First-principles data

GdRu2Si2 in I4/mmm, no. 139
functional: DFT-r2SCAN
modulus of elasticity in shear: 87 GPa
Young's modulus of elasticity: 220 GPa

Rb2CoTe3O12 in R-3m
functional: r²SCAN+U
calculated minimum vertical gap between the valence and conduction bands: 1.57 eV

Y2CdGa3Ge(0001) slab in P-3m1, no. 164
functional: PET-MAD, on structures that it relaxed and DFT didn't
remark: on (0001), O next to Cd, H to Cd and Ge
MLIP activation barrier Ea for H2O dissociation from the gas phase at MLIP-optimized geometries: 0.73 eV
activation energy for H2O* dissociation (ML potential energies and geometries): 1.22 eV
H2O dissociation TS energy from a machine-learning potential on structures it optimized: 0.73 eV

Lu4Al2O9 in P21/c
functional: an estimate of Ce³⁺'s light (r²SCAN+U ΔSCF and a learned potential's force constants)
predicted Stokes shift ΔS of the Ce³⁺ activator: 0.19 eV
estimated FWHM of each of the two Ce³⁺ emission bands at 300 K: 186 meV

HfZrN2Cl2 in R3m, no. 160
functional: DFT-r2SCAN
average volume per atom: 17.8 Å³/atom

Ta4Ga2C3(01-12) slab in P-3m1, no. 164
functional: DFT-r2SCAN
work function: 3.79 eV

BaZrGe3O9(10-10) slab in P-6c2, no. 188
functional: DFT-r2SCAN
remark: may be polar
surface energy per unit area: 1.28 J/m²

Li3Zn4NbSe4S4 in P-4, no. 81
functional: DFT-r2SCAN
average volume per atom: 22.0 Å³/atom

BaSc22C17 in P-1, no. 2
functional: DFT-r2SCAN
average volume per atom: 15.8 Å³/atom

Ni3Pt7Si in Cmcm, no. 63
functional: DFT-r2SCAN
average volume per atom: 14.5 Å³/atom

Ba3Hf2O7 in I4/mmm
functional: r²SCAN+rVV10
average volume per atom: 15.7 Å³/atom

Al3VO6 in R-3, no. 148
functional: r²SCAN+U
modulus of elasticity in shear: 137 GPa
Young's modulus of elasticity: 346 GPa

Mg3Al2N4 in C2/c, no. 15
functional: DFT-HSE06
net magnetic moment μ: 0.00 μ_B/atom

CsRbSn2P2 in Pmc21
functional: DFT-r2SCAN
formation energy per atom: -0.42 eV atom⁻¹

Cs5La2Th10Ga30 in P6/mmm, no. 191
functional: r²SCAN+rVV10
net magnetic moment μ: 0.00 μ_B/atom

Mo2GeB2 in P4/mbm, no. 127
functional: DFT-r2SCAN
net magnetic moment μ: 0.00 μ_B/atom